DFT results

Formula  Space group  System  Functional  Result  measured
Al2Cu  P-3m1, No. 164  -1% biaxial strain in the (0001) plane  EAM (force field)  lowest optical phonon frequency at Γ (imaginary shown as negative) 135.4 cm⁻¹  -
SbB5N6  Cm, No. 8  on the lattice of AlB5N6  rev-vdW-DF2  direction-averaged hole mass m_h (harmonic mean) 0.746 mₑ  -
rhombohedral BaTiO3  -  -  GW (G0W0 from LDA)  calculated band gap 4.25 eV  BaTiO3 (P4mm): band gap = 3.3 eV (n-type)
hexagonal WN  P-6m2, No. 187  -  r²SCAN  atomic volume 10.3 Å³ per atom  volume = 10.23 Å³/atom (diffraction)
ZrNb5  P2/m, No. 10  -0.75% uniaxial strain along [010]  GGA-PBE  density of states within about 0.2 eV of the Fermi energy 1.492 states/eV per atom; E_strain 0.100 meV/atom; tension-positive uniaxial stress -0.357 GPa  -
VSn2S5Se  P3m1, No. 156  -  rev-vdW-DF2  lattice constant a 3.585 Å; cell length c 17.55 Å; mass density 4.486 g cm⁻³; average nearest-neighbour interatomic distance 2.531 Å; min. Sn–1NN distance 2.566 Å; longest center-to-vertex distance in the Sn coordination polyhedron 2.569 Å  -
FePtPd2Ni4  Pmm2, No. 25  -  GGA-PBEsol  density of states within about 0.2 eV of the Fermi energy 1.124 states/eV per atom; spin polarization P close to the Fermi level -52.98 %; maximum local spin moment 2.910 μ_B  -
VO2  Fm-3m, No. 225  -  AM05  density of states within about 0.2 eV of the Fermi energy 0.651 states/eV per atom; average Fermi velocity 1.487 10⁵ m/s; spin polarization P close to the Fermi level 100 %; maximum local spin moment 1.119 μ_B  -
W3Mo2  Fmmm, No. 69  -1.2% biaxial strain in the (100) plane  TPSS  density of states within about 0.2 eV of the Fermi energy 0.492 states/eV per atom  -
Sn4Ge3Si5  Cm, No. 8  at 4 GPa  PET-MAD-S 1.6 (machine-learned potential)  atomic volume 25.3 Å³ per atom  -
Ge9SnSi2  Cm, No. 8  +4.5% uniaxial strain along [010], other dimensions held  r²SCAN  average nearest-neighbour interatomic distance 2.467 Å; min. Sn–1NN distance 2.612 Å; longest center-to-vertex distance in the Sn coordination polyhedron 2.625 Å  -
Co2PtCu4  R3m, No. 160  -1.2% biaxial strain in the (0001) plane  GGA-PBEsol  density of states within about 0.2 eV of the Fermi energy 0.762 states/eV per atom; spin polarization P close to the Fermi level -56.40 %; maximum local spin moment 1.724 μ_B; E_strain 4.722 meV/atom; average of the two in-plane principal stresses (tension taken as positive) -5.242 GPa  -